Computed values

ilmenite NbLiO₃, under biaxial strain of -1.5% in the (0001) plane | PBEsol | length of lattice vector a 5.115 Å | unit-cell edge length c 14.23 Å | crystal density 4.567 g/cm³ | mean nearest-neighbour (NN) spacing 1.922 Å | shortest Li nearest-neighbour distance 2.098 Å | distance from Li to its farthest first-shell neighbor 2.213 Å; vs experimental value: unstrained NbLiO3 (R-3): a = 5.212, c = 14.356 Å (diffraction); unstrained NbLiO3 (trigonal, R3c): density 4655 kg/m³ (298 K)